Computed values

hexagonal CaCuP [P6₃/mmc, hexagonal], substitutional Cd impurity at the Cu site, 25% Cd; DFT-r2SCAN; near-Fermi-level density of states (DOS, window half-width ≈ 0.4 eV): 0.204 states/eV per atom
hafnium pentatelluride, nanosheet; DFT-PBE (remark: doubtful: the k-points may have missed a band edge, or a crossing of bands); EA: 4.32 eV
orthorhombic MnZnF₄ [Cmmm, orthorhombic], neutral Mn-site vacancy, 24-atom cell; DFT-PBE (remark: doubtful); largest local magnetic moment (spin contribution): 4.431 μB
(112̄0)-oriented rhombohedral ordered Hg₀.₅Zn₀.₅S surface [R3m, rhombohedral], 4.0 Å film; AM05; ionization potential: 5.72 eV
zinc oxide, slab model of the (101̄0) surface, about 8 Å thick; PBE+D4; ionization potential: 5.89 eV
cubic SrPbNb₂O₆ [Fm3̄m, cubic]; DFT-r2SCAN; near-Fermi-level density of states (DOS, window half-width ≈ 0.4 eV): 0.295 states/eV per atom; polycrystalline shear modulus in the Voigt-Reuss-Hill approximation: 61.90 GPa; Hill Young's modulus EH: 167.7 GPa; Poisson's ratio from the Hill-averaged bulk and shear moduli: 0.355; longitudinal sound speed in the polycrystalline material: 6.175 km/s; transverse elastic wave velocity in the polycrystal: 2.928 km/s
ZrO2 [P42/nmc], Ta substituting for Zr, 12.5% Ta; DFT (LDA) (remark: doubtful: the moment doesn't fit the electron count, so bands are partly filled on this k-mesh); net spin magnetisation per cell: 0.770 μB; largest local magnetic moment (spin contribution): 0.243 μB
Si4GeC3 [P-43m]; DFT-PBEsol; a-axis lattice constant: 4.666 angstrom
Ge6STe5 [P1], In substituting for Ge (site 1 of 6), 1 in 12; DFT-PBEsol; a-axis lattice constant: 4.142 angstrom; cell length b: 7.231 angstrom; cell parameter along the c axis: 10.96 angstrom; average distance from the impurity site to the 6 nearest atoms: 3.006 angstrom; volume change per atom: 0.200 %
monoclinic Na₃ICl₂ [C2/c, monoclinic]; DFT-PBEsol; cell volume per atom: 25.6 A^3/atom
monoclinic ordered Zr₀.₅Ti₀.₅H [Pm, monoclinic]; DFT-PBE; E_f: -0.36 eV/atom
(112̄0)-oriented rhombohedral BeGePAs surface [R3m, rhombohedral], 9.5 Å film; DFT-PBE; ionization potential: 5.03 eV
fcc Ir [Fm-3m]; DFT-PBE; a-axis lattice constant: 3.868 angstrom; volumetric mass density: 22.06 g/cc; average nearest-neighbour interatomic distance: 2.735 angstrom; mean nearest-neighbour (NN) distance of iridium for a coordination number of 12: 2.735 angstrom [experiment: a = 3.83 Å, density 22.5 g/cm³ (given as specific gravity)]
ScZnInO4 [R3m], (11-20) surface, 6.9 Å film; DFT (LDA); calculated electronic band gap: 1.62 eV
tetragonal ordered Ge₀.₂Si₀.₈C [I4̄m2, tetragonal], neutral native C interstitial, 50-atom cell, from the pure elements; DFT-PBEsol (remark: doubtful: it includes the strain energy of another functional's geometry); defect formation energy: 6.13 eV
(112̄0)-oriented rhombohedral IGZO surface [R3m, rhombohedral], 4.9 Å film; HSE06+D3(BJ) (remark: doubtful: the cells may differ in a second way, such as a distortion that only some of them made, so their differences needn't come from the stated change); calculated electronic band gap: 2.63 eV [experiment: bulk InGaZnO4 (R-3m): band gap 3.27 eV (powder, optical gap)]
ZrTiO4 [I-4m2], Sc substituting for Ti, under -1% of biaxial strain in the (001) plane, 1 in 5; DFT (LDA); substitutional energy: 1.47 eV
ZrCuSiAs [P4/nmm], (100) surface, 3.6 Å film; optB88-vdW; near-Fermi-level density of states (DOS, window half-width ≈ 0.2 eV): 0.681 states/eV per atom
monoclinic MgSc₂GeO₆ [P2₁/c, monoclinic]; DFT-HSE06; calculated electronic band gap: 6.33 eV
CsCl-type RuSi [Pm-3m], (110) surface, 8.3 Å film; DFT-PBE; average nearest-neighbour interatomic distance: 2.491 angstrom; z_max − z_min of the slab's atomic positions: 6.257 angstrom; minimum distance between any two atoms: 2.443 angstrom
(1 0 0)-oriented rutile germania surface [P4₂/mnm, tetragonal], 4.5 Å film; PBE+D3(BJ) (remark: doubtful: it includes the strain energy of another functional's geometry); surface energy σ: 1.08 J m-2
trigonal ordered In₀.₂₅Ga₀.₇₅Se₀.₅S₀.₅ [P3m1, trigonal], neutral Se-site vacancy (site 2 of 2), 32-atom cell, from the pure elements; PBE+D3(BJ); defect formation energy: 2.88 eV
cubic Mn₆Ni₁₆P₇ [Fm3̄m, cubic], substitutional S impurity at the P site (site 1 of 2), 1 in 7; SevenNet-0 (machine-learned potential); substitutional energy: 1.73 eV
(0 1 0)-oriented monoclinic rhodium silicide surface [P2₁/c, monoclinic], 6.9 Å film; PET-MAD-S 1.6 (machine-learned potential); surface energy σ: 1.87 J m-2
(0001)-oriented rhombohedral magnesium surface [R3̄m, rhombohedral], 20.8 Å film; DFT-PBEsol; surface energy σ: 0.61 J m-2 [experiment: Mg (P63/mmc): mean surface energy 0.79 J/m²]
Li4TaBiNbVO12 [R3]; MACE-MPA-0 (machine-learned potential); elastic constant C44: 36.64 GPa; maximum phonon frequency at Γ (simulation cell): 859.3 cm⁻¹; mixing energy relative to Li₄TaBiNb₂O₁₂ and Li₄TaBiV₂O₁₂ in the R3 structure: 11.37 meV/atom; Poisson's ratio from the Hill-averaged bulk and shear moduli: 0.312; longitudinal sound speed in the polycrystalline material: 5.242 km/s; transverse elastic wave velocity in the polycrystal: 2.740 km/s
tetragonal Ge₂CO₂ [I4̄m2, tetragonal]; PBE+D3(BJ); a-axis lattice constant: 3.139 angstrom; cell parameter along the c axis: 12.44 angstrom; volumetric mass density: 5.128 g/cc; average nearest-neighbour interatomic distance: 1.854 angstrom; average spacing between adjacent layers: 6.220 angstrom
In2GaSb2As [Cm], (010) surface, 6.7 Å film; DFT-PBEsol; ionization potential: 4.70 eV
(0 0 1)-oriented rock-salt zirconium carbide surface, 7.0 Å film; DFT-PBEsol; surface energy σ: 1.85 J m-2 [experiment: ZrC (Fm-3m): mean surface energy 0.9 J/m²]
rhombohedral ordered Ga₀.₅Al₀.₅P₀.₅Sb₀.₅ [R3m, rhombohedral], neutral P-site vacancy, 28-atom cell, from the pure elements; PET-OMAD-S (machine-learned potential); defect formation energy: 2.58 eV
Mg4GeSiO8 [P3m1], neutral Ge-on-Mg antisite (site 1 of 2), 28-atom cell, from the pure elements; PBE+D3 (remark: doubtful: it includes the strain energy of another functional's geometry); defect formation energy: 5.02 eV
alpha-magnesium chloride, nanosheet, 1 layer; PBE+D3; energy of cleavage: 0.18 J m-2